In2AlP3 (space group I-4m2) | PBE+D3 | E_form -0.38 eV per atom
zinc-blende InP (space group F-43m), +0.75% biaxial strain in the (111) plane | PBEsol | longitudinal sound speed in the polycrystalline material 4.742 km s⁻¹ | transverse elastic wave velocity in the polycrystal 2.605 km s⁻¹ | elastic Debye temperature θ_D 293.0 K [measured: unstrained InP (F-43m): longitudinal speed of sound = 5.16 km/s, transverse speed of sound = 3.08 km/s; unstrained InP (zincblende, F-43m): Debye temperature = 420 K (273 K, calorimetric)]
Heusler LiPd₂Ge (space group Fm-3m, no. 225), under uniaxial strain of -3% in the [001] direction, other dimensions fixed | LDA | theoretical electronic band gap 0.00 eV [measured: unstrained LiPd2Ge (Fm-3m): band gap = 0 eV (a metal, no gap)]
bcc sodium, pressure: 8 GPa | PBEsol | mean density of states in a window of roughly ±0.2 eV centred on E_F 0.358 states/eV per atom | mean Fermi velocity ⟨v_F⟩ 11.75 10⁵ m/s | directionally averaged bare plasma frequency 7.361 eV | direction-averaged ρλ 10.38 10⁻¹⁶ Ω m² [measured: Na (Im-3m) at ambient pressure: plasma energy = 5.91 eV (from optical plasma edge, core polarisation neglected)]